At the GFN1-xTB (tight binding) level, TiO$_{2}$ in P3$_{2}$21, trigonal (-0.8% [1-100] uniaxial strain) shows a volume of 17.0 Å³/atom. Experiment gives unstrained TiO2 (P42/mnm) a volume of 10.39 Å³/atom (300 K, diffraction). According to PET-OMAD-S (machine-learned potential), ordered In$_{0.8}$Ga$_{0.2}$Bi in I-4m2, tetragonal has a volume of 36.6 Å³/atom. According to PET-OMat-S (machine-learned potential), CoFeSi$_{4}$ in R-3m, rhombohedral (-2.4% [1-100] uniaxial strain) has a volume of 12.9 Å³/atom. According to DFT-LDA, bcc Fe in Im-3m, cubic has a volume of 10.4 Å³/atom. Measurements on it find a volume of 11.64 Å³/atom (10 K, diffraction). At the DFT-LDA level, ZnNdSbO in P4/nmm, tetragonal shows a volume of 19.1 Å³/atom. At the MACE-MPA-0 (machine-learned potential) level, Sc3InO6 in R3 (-3.6% uniaxial strain along [0001]) shows a volume of 12.1 Å³/atom. At the PET-OMat-S (machine-learned potential) level, AlTiB$_{4}$ in Pmmm, orthorhombic shows a volume of 8.5 Å³/atom. According to rev-vdW-DF2, MoO3 in Cmcm (-2.4% uniaxial strain along [001]) has a volume of 12.8 Å³/atom. Experiment gives unstrained MoO3 (Pnma) a volume of 12.69 Å³/atom (diffraction). According to r²SCAN, Hf4CN3 in C2/m (C2/m order with 46% unlike pairs) has a volume of 11.7 Å³/atom. According to PBE+U, NaCrAs2O7 in P21 has a volume of 13.6 Å³/atom. According to DFT-LDA, Al2PCl2Br in P2/m has a volume of 24.8 Å³/atom. At the SevenNet-0 (machine-learned potential) level, Ni$_{3}$PtGe$_{2}$Si$_{2}$ in Pm, monoclinic (+1% [010] uniaxial strain) shows a volume of 13.7 Å³/atom. At the DFT-LDA level, Cu$_{2}$SeI$_{2}$ in Pmmm, orthorhombic shows a volume of 29.0 Å³/atom. At the GFN1-xTB (tight binding) level, SnSi$_{2}$Ge$_{3}$ in P3m1, trigonal (+2.4% [1-100] uniaxial strain) shows a volume of 25.0 Å³/atom. According to PET-OMat-S (machine-learned potential), B2 AlCo (biaxially strained by +2% in the (001) plane) has a volume of 11.8 Å³/atom. According to MACE-MPA-0 (machine-learned potential), ZnGaScO$_{4}$ in R3m, rhombohedral has a volume of 11.7 Å³/atom. According to MACE-MPA-0 (machine-learned potential), MnBaSb$_{2}$ in I4/mmm, tetragonal (biaxially strained by -1.2% in the (001) plane) (remark: not the ground state) has a volume of 30.4 Å³/atom. Experiment gives unstrained MnBaSb2 (I4/mmm) a volume of 31.22 Å³/atom (diffraction). According to r²SCAN, In$_{7}$Cu$_{2}$Ag$_{2}$Au in P2, monoclinic (under 4 GPa pressure) has a volume of 19.6 Å³/atom. At the GGA-PBEsol level, InBNSb in R3m, rhombohedral (+0.75% [11-20] uniaxial strain) shows a volume of 17.2 Å³/atom. At the DFT-LDA level, In$_{2}$Ca$_{2}$O$_{5}$ in Pmm2, orthorhombic shows a volume of 15.0 Å³/atom. According to PBE+D3(BJ), ordered MoSe$_{1.5}$Te$_{0.5}$ in P-3m1, trigonal has a volume of 20.7 Å³/atom. According to GGA-PBE, ZrPbO$_{3}$ in P4mm, tetragonal has a volume of 15.1 Å³/atom. When ZrPbO3 (Pbam) is measured, the volume is 14.25 Å³/atom (300 K, diffraction). According to GGA-PBE, Si5GeP8 in Cc has a volume of 20.9 Å³/atom. According to PET-MAD-S 1.6 (machine-learned potential), wurtzite InN (under 3 GPa pressure) has a volume of 15.2 Å³/atom. In experiments on InN (P63mc) at ambient pressure, the volume is 15.39 Å³/atom (diffraction). At the GGA-PBEsol level, Ti2CN in P4/mmm (-0.8% uniaxial strain along [100]) shows a volume of 9.5 Å³/atom. At the SevenNet-0 (machine-learned potential) level, TaBiCa$_{2}$O$_{6}$ in P4/mmm, tetragonal shows a volume of 15.1 Å³/atom. At the MACE-MPA-0 (machine-learned potential) level, Co$_{4}$WNb in F-43m, cubic (-1.5% [001] uniaxial strain) shows a volume of 12.3 Å³/atom. According to optB88-vdW, cinnabar-type HgTe has a volume of 33.1 Å³/atom. Experiment gives HgTe (F-43m) a volume of 33.85 Å³/atom (diffraction). According to PET-OMat-S (machine-learned potential), ordered MgS$_{0.5}$Te$_{0.5}$ in P3m1, trigonal has a volume of 28.3 Å³/atom. According to GGA-PBEsol, GaAlS3 in Cm has a volume of 18.8 Å³/atom. At the r²SCAN level, TiHf$_{2}$C$_{3}$ in P-3m1, trigonal shows a volume of 11.8 Å³/atom. At the MACE-MPA-0 (machine-learned potential) level, WIrO$_{5}$ in Amm2, orthorhombic (biaxially strained by -0.8% in the (001) plane) shows a volume of 13.5 Å³/atom.